Simulation summary

Zn2MgTe3 in P3m1, trigonal by PBEsol (remark: without LO-TO splitting) -> ω_max(Γ) 276 cm-1
Cu2LaBaSb2 in P-3m1, trigonal by r2SCAN -> density 6.640 g cm⁻³, average nearest-neighbor distance ⟨dNN⟩ 2.867 angstrom, lattice parameter a 4.480 angstrom, cell length c 9.306 angstrom, Cu-site bond length averaged over the 3 nearest neighbours 2.598 angstrom
AlBAs2 in P-4m2, tetragonal, under biaxial strain of +0.5% in the (001) plane by PET-OMAD-S+D3(BJ) (machine-learned potential) -> energy difference ΔE with respect to the unstrained lattice 0.417 meV per atom, avg. in-plane stress (+ = tension) 0.758 GPa
SrZn3S4 in P4/mmm by LC-ωPBE -> calculated minimum direct energy gap 6.140 eV
Sn2ZnFeO6 in R3, rhombohedral by SevenNet-l3i5 (machine-learned potential) -> atomic volume 12.0 A^3/atom
In3Al2Sb2As3 in R3m by r2SCAN -> lowest optical phonon frequency at Γ (imaginary shown as negative) 30.65 cm-1
Sn2Mg2Sr in I4/mmm, tetragonal, -1.2% [110] uniaxial strain by r2SCAN -> lowest optical phonon frequency at Γ (imaginary shown as negative) 50.00 cm-1
Ti3Mo3PtAl in R3 by PBEsol -> single-crystal elastic constant C33 309.7 GPa, single-crystal elastic constant C44 112.4 GPa, Poisson's ratio (Voigt–Reuss–Hill average) 0.291, isotropic aggregate VP 6.110 km/s, speed of sound (shear waves, polycrystal) 3.317 km/s, Debye temperature ΘD from the average sound velocity 444.3 K
Zr2TiPt3GeSi2 in Imm2, +2.25% shear strain between [010] and [001] by PBEsol -> energy difference ΔE with respect to the unstrained lattice 2.331 meV per atom, τ 1.825 GPa
AlInSe2 in P-1, triclinic by HSE06 -> ΔHf -0.78 eV atom⁻¹
vanadium trialuminide in Pm-3m, cubic, under an applied pressure of 12 GPa by HSE06 -> calculated energy gap 0.00 eV [lab value: VAl3 (I4/mmm) at ambient pressure: band gap = 0 eV (metallic, no gap)]
In6WO12 in R-3, -1.2% uniaxial strain along [0001] by r2SCAN -> lattice parameter a 9.556 angstrom, cell length c 8.843 angstrom, density 7.584 g cm⁻³, average nearest-neighbor distance ⟨dNN⟩ 2.022 angstrom, shortest In nearest-neighbour distance 2.078 angstrom, longest In–X distance (X = first-shell neighbor) 2.296 angstrom [lab value: unstrained In6WO12 (R-3): a = 9.472, c = 8.939 Å (diffraction)]